First-principles data

NaBa$_4$Lu$_3$H$_6$O$_6$ (P2$_1$/c), site: Lu1; PBEsol ΔSCF, scaled to measurement; estimated lowest 4f→5d absorption energy of Ce³⁺: 1.45 eV
CuMg$_2$N$_2$(110) surface (I4/mmm); r2SCAN+rVV10; surface energy: 1.06 J m⁻²